Simulation summary

TiAl2 (I41/amd) by PBE => V/N 16.0 Å^3/atom [measured: TiAl2 (Cmmm): volume 16.09 Å³/atom (diffraction)]